{"formula": "TiScN₂", "sg": "R-3m", "xc": "the relaxation of a second structure type (r²SCAN)", "theoretical shift in the Kohn–Sham gap upon conversion to the chalcopyrite polymorph [eV]": 0.00, "ΔV/V_0 (original phase → chalcopyrite) [%]": 27.5}
{"formula": "Tb2Se3", "sg": "Pnma", "xc": "HSE06+D3", "mass per unit volume [g/cm³]": 7.87, "formation energy with respect to competing phases [meV/atom]": -86}
{"formula": "VSrNaO₄", "sg": "Cmcm", "xc": "r2SCAN", "total magnetic moment per atom [μ_B/atom]": 0.00}
{"formula": "HfTi2C3", "sg": "P-3m1", "case": "double counting: fixed, bands: r2scan, kelvin: 600", "xc": "r²SCAN+DMFT at 600 K with a fixed double counting, paramagnetic", "band gap of the paramagnetic state from DMFT [eV]": 0.0, "DMFT mass renormalization": 1.03, "γ_DMFT per f.u. [mJ/(mol K²)]": 1.8, "largest PM-state long-lived site magnetic moment along one axis calculated with DMFT [μB]": 0.00, "highest DMFT-calculated instantaneous local moment along the quantization axis [μB]": 1.46}
{"formula": "Fe2Ni9Cu", "sg": "P4/mmm", "xc": "r2SCAN", "total magnetic moment per atom [μ_B/atom]": 1.03}
{"formula": "SrLi₄P₂", "sg": "R-3m", "xc": "the RPA on the volume (on r²SCAN's orbitals)", "RPA equilibrium volume [A^3/atom]": 17.49}
{"formula": "In₅IrTb", "sg": "P4/mmm", "xc": "r2SCAN", "remark": "4f moments left out", "total magnetic moment per atom [μ_B/atom]": 0.00}
{"formula": "spinel Cr₂MgO₄", "xc": "HSE06", "theoretical smallest direct band-gap energy E_g,dir [eV]": 4.76, "mass per unit volume [g/cm³]": 4.43, "formation energy with respect to competing phases [meV/atom]": -71, "measured": "density = 4.39 g/cm³ (magnesiochromite (spinel)); Cr2MgO4 (Fd-3m): band gap = 2.98 eV (nanostructure)"}